First-principles data

At the r2SCAN+rVV10 with independent particles and HSE06's gap, where absorption reaches 1 per μm level, B1 PbS (geometry optimized at the r²SCAN+rVV10 level) shows a theoretical optical gap of 0.94 eV. When it is measured, the band gap is 0.41 eV (bulk).
At the r2SCAN with independent particles and HSE06's gap, where absorption reaches 1 per μm level, Sr4V2O4(Se2O5)(SeO3)4 (Fdd2) (on the r2SCAN structure) shows a theoretical optical gap of 4.18 eV. In the lab, it shows a band gap of 2.66 eV (powder, UV-vis diffuse reflectance).
At the G0W0 and the Bethe-Salpeter equation, for the lowest exciton, which may be dark or indirect level, Ba₃Bi₂TeO₉ (P3̄c1) (geometry optimized with r2SCAN) (remark: estimated for the indirect exciton, with the direct one at 3.50 eV) shows a theoretical optical gap of 3.35 eV.
According to G0W0 and the Wannier-Mott model, for the lowest exciton, which may be dark or indirect, Tl₂CdSnSe₄ (thallium cadmium tin selenide) (I4̄2m) (geometry optimized at the r²SCAN+rVV10 level) (remark: with the binding by the Wannier–Mott model) has a theoretical optical gap of 1.52 eV. When it is measured, the band gap is 1.39 eV (optical).
According to G0W0 and the Bethe-Salpeter equation, for the lowest exciton, which may be dark or indirect, Cs₅P₅Se₁₂ (P4̄) (geometry optimized at the r²SCAN+rVV10 level) (remark: estimated for the indirect exciton, with the direct one at 2.50 eV) has a theoretical optical gap of 2.34 eV. When it is measured, the optical gap is 2.17 eV (approximate, absorption edge).
According to G0W0 and the Wannier-Mott model, for the lowest exciton, which may be dark or indirect, ZrSe₃ (zirconium selenide) (P2₁/m) (geometry optimized at the r²SCAN+rVV10 level) (remark: estimated for the indirect exciton, with the direct one at 1.50 eV, and with the binding by the Wannier–Mott model) has a theoretical optical gap of 1.24 eV. Measurements on it find an optical gap of 1.2 eV (ZrSe3 type, optical absorption).
According to G0W0 and the Wannier-Mott model, for the lowest exciton, which may be dark or indirect, zinc-blende InAs (F-43m) (on the r2SCAN+rVV10 structure) (remark: with the binding by the Wannier–Mott model) has a theoretical optical gap of 0.34 eV. Experiment gives it a band gap of 0.42 eV (at 2 K, by photoluminescence, on a single crystal).
At the r2SCAN+rVV10 with independent particles and HSE06's gap, where absorption reaches 1 per μm level, defect chalcopyrite HgIn₂Se₄ (geometry optimized at the r²SCAN+rVV10 level) shows a theoretical optical gap of 1.49 eV. When it is measured, the band gap is 1.45 eV.
According to r2SCAN+rVV10 with independent particles and HSE06's gap, where absorption reaches 1 per μm, SbSeI (Pnma) (on the r2SCAN+rVV10 structure) (remark: by direct transitions alone, 0.11 eV above the indirect gap) has a theoretical optical gap of 2.10 eV. When it is measured, the optical gap is 1.63 eV (optical absorption).
According to G0W0 and the Wannier-Mott model, for the lowest exciton, which may be dark or indirect, Ba₂BiInS₅ (barium bismuth indium sulfide) (Cmc2₁) (geometry optimized at the r²SCAN+rVV10 level) (remark: estimated for the indirect exciton, with the direct one at 2.95 eV, and with the binding by the Wannier–Mott model) has a theoretical optical gap of 2.49 eV. In the lab, it shows a band gap of 1.55 eV (UV-vis-NIR optical absorption).
According to r2SCAN with independent particles and HSE06's gap, where absorption reaches 1 per μm, hexagonal InGaO3 (P63/mmc) (on the r2SCAN structure) (remark: by direct transitions alone, 0.26 eV above the indirect gap) has a theoretical optical gap of 3.54 eV. When InGaO3 (β-Ga2O3 type, C2/m) is measured, the band gap is 3.3 eV (approximate).
At the G0W0 and the Wannier-Mott model, for the lowest exciton, which may be dark or indirect level, BaHgSe₂ (barium mercury selenide) (Pmc2₁) (geometry optimized at the r²SCAN+rVV10 level) (remark: with the binding by the Wannier–Mott model) shows a theoretical optical gap of 1.79 eV. In the lab, it shows a band gap of 1.56 eV (optical diffuse reflectance spectroscopy).